{"compound": "halite (NaCl)", "system": "r²SCAN-relaxed geometry", "method": "HSE06 with spin-orbit coupling", "theoretical least direct gap [eV]": 6.51, "experiment": "band gap 8.77 eV (direct)"}
{"compound": "Rb2In2(Te4O10)(TeO3)2", "space_group": "No. 2", "method": "r2SCAN+D3", "theoretical least direct gap [eV]": 3.57}
{"compound": "KV2O4(IO3)3", "space_group": "No. 46", "system": "r²SCAN-relaxed geometry", "method": "HSE06 with spin-orbit coupling", "theoretical least direct gap [eV]": 2.81}
{"compound": "Li2In2SiSe6", "space_group": "No. 9", "method": "HSE", "theoretical least direct gap [eV]": 2.50, "experiment": "band gap 2.54 eV (powder)"}
{"compound": "Sr2SnS3F2", "space_group": "No. 62", "method": "SCAN", "theoretical least direct gap [eV]": 2.46}
{"compound": "BiTeI", "space_group": "P3m1", "system": "on the r2SCAN+rVV10 structure", "method": "QSGW with the vertex", "theoretical least direct gap [eV]": 1.91, "experiment": "BiTeI (P-3m1): band gap 0.38 eV"}
{"compound": "orthorhombic Ta3N5", "method": "HSE06, corrected for spin-orbit coupling", "theoretical least direct gap [eV]": 2.48}
{"compound": "2H-SnS2", "space_group": "No. 164", "method": "r2SCANh", "theoretical least direct gap [eV]": 2.80, "experiment": "smallest direct gap 2.88 eV (CdI2 type (C6), direct transition, optical absorption)"}
{"compound": "Rb3Sb2Br9", "space_group": "No. 164", "method": "vdW-DF-cx", "theoretical least direct gap [eV]": 1.77, "experiment": "optical gap 2.48 eV (at an unstated temperature)"}
{"compound": "pyromorphite (Pb5(PO4)3Cl)", "method": "HSEsol", "theoretical least direct gap [eV]": 4.72}
{"compound": "monoclinic HfO2", "space_group": "P21/c", "system": "on the r2SCAN structure", "method": "HSE", "theoretical least direct gap [eV]": 5.76, "experiment": "smallest direct gap 5.61 eV (monoclinic, powder, 300 K, diffuse reflectance)"}
{"compound": "K3Ta2AsS11", "space_group": "No. 9", "method": "r²SCAN", "theoretical least direct gap [eV]": 2.19, "experiment": "optical gap 2.21 eV (powder, electronic absorption spectroscopy)"}
{"compound": "1:2 ordered perovskite Ba3MgTa2O9", "system": "r²SCAN-relaxed geometry", "method": "r2SCANh", "theoretical least direct gap [eV]": 4.89}
{"compound": "platinum sulfide (PtS)", "space_group": "No. 131", "method": "PBE0", "theoretical least direct gap [eV]": 2.54, "experiment": "band gap 0.64 eV (thermal gap)"}
{"compound": "YMnO3", "space_group": "P63cm", "method": "HSE06+D3", "theoretical least direct gap [eV]": 2.68, "experiment": "optical gap 1.28 eV (hexagonal, single crystal, 298 K, absorption edge)"}
{"compound": "B20 RuGe", "method": "r2SCAN0", "theoretical least direct gap [eV]": 1.52, "experiment": "band gap 0.15 eV (B20 cubic, ceramic, electrical resistivity)"}
{"compound": "sodium zinc tin sulfide (Na2ZnSn2S6)", "space_group": "No. 43", "system": "using the r2SCAN-rVV10 relaxed structure", "method": "G₀W₀@r2SCAN, plus r2SCAN's shift by spin-orbit coupling", "theoretical least direct gap [eV]": 3.40, "experiment": "band gap 2.71 eV (orthorhombic)"}
{"compound": "diaspore (AlO(OH))", "space_group": "Pnma", "method": "revTPSS", "theoretical least direct gap [eV]": 5.66}
{"compound": "β-Ga2O3", "space_group": "C2/m", "system": "on the r2SCAN structure", "method": "HLE17", "theoretical least direct gap [eV]": 3.21, "experiment": "smallest direct gap 4.9 eV (β, ARPES)"}
{"compound": "SrIn2O4", "space_group": "Pnma", "method": "r²SCAN", "theoretical least direct gap [eV]": 2.62, "experiment": "band gap 3.67 eV (orthorhombic, powder, diffuse reflectance)"}
{"compound": "magnesite (MgCO3)", "method": "optB88-vdW", "theoretical least direct gap [eV]": 5.65}
{"compound": "dolomite CaMg(CO3)2", "space_group": "R-3", "method": "DFT-LDA", "theoretical least direct gap [eV]": 5.48}
{"compound": "PbVO2(SeO3)F", "space_group": "No. 61", "system": "r²SCAN-relaxed geometry", "method": "HSE", "theoretical least direct gap [eV]": 4.05}
{"compound": "Ag2MoI4O14", "space_group": "C2/c", "method": "r2SCANh", "theoretical least direct gap [eV]": 3.17}
{"compound": "wolframite InTaO4", "method": "HSE06, corrected for spin-orbit coupling", "theoretical least direct gap [eV]": 5.53}
{"compound": "mixed-valence perovskite CsAuCl3", "method": "HSE", "theoretical least direct gap [eV]": 1.89}
{"compound": "NaCl-type CaTe", "system": "using the r2SCAN-rVV10 relaxed structure", "method": "evGW0", "theoretical least direct gap [eV]": 4.65}
{"compound": "ytterbium chloride (YbCl2)", "space_group": "No. 61", "method": "PBE+D3", "theoretical least direct gap [eV]": 1.03}
{"compound": "barium indium selenide (Ba2In2Se5)", "space_group": "No. 61", "system": "using the r2SCAN-rVV10 relaxed structure", "method": "LAK", "theoretical least direct gap [eV]": 2.29}
{"compound": "bismuth copper sulfide (BiCu3S3)", "space_group": "No. 19", "system": "r²SCAN-relaxed geometry", "method": "r2SCANh", "theoretical least direct gap [eV]": 1.74, "experiment": "BiCu3S3 (P212121): smallest direct gap 1.18 eV (film, 80 K, optical absorption onset)"}
{"compound": "K2AgVS4", "space_group": "Fddd", "system": "on the r2SCAN+rVV10 structure", "method": "r2SCAN0", "theoretical least direct gap [eV]": 3.29}
{"compound": "sanmartinite (ZnWO4)", "method": "revTPSS", "theoretical least direct gap [eV]": 2.95}